* InN (P63/mmc): DFT-r2SCAN volume 13.0 Å³ per atom [lab value: InN (P63mc): volume = 15.39 Å³/atom (diffraction)]